Eu$_{3}$Sm$_{2}$Sn$_{2}$Ge$_{8}$ (space group #164) by PBE+U => formation enthalpy -0.51 eV per atom
InGaAl4As6 (space group C222, orthorhombic), -1.2% isotropic strain within the (001) plane by DFT (PBEsol) => directionally averaged hole effective mass (harmonic mean) 0.183 m_0, energy difference ΔE with respect to the unstrained lattice 2.340 meV atom⁻¹, direction-averaged in-plane stress σ$_{ip}$ (positive for tension) -1.287 GPa
LuGa3O6 (space group Cm) by DFT (PBE) => calculated E$_{g}$ 2.25 eV
PbZrO3 (space group Amm2) by DFT (PBEsol) => volume per atom 14.4 Å³ per atom; vs observed: volume = 14.36 Å³/atom (diffraction)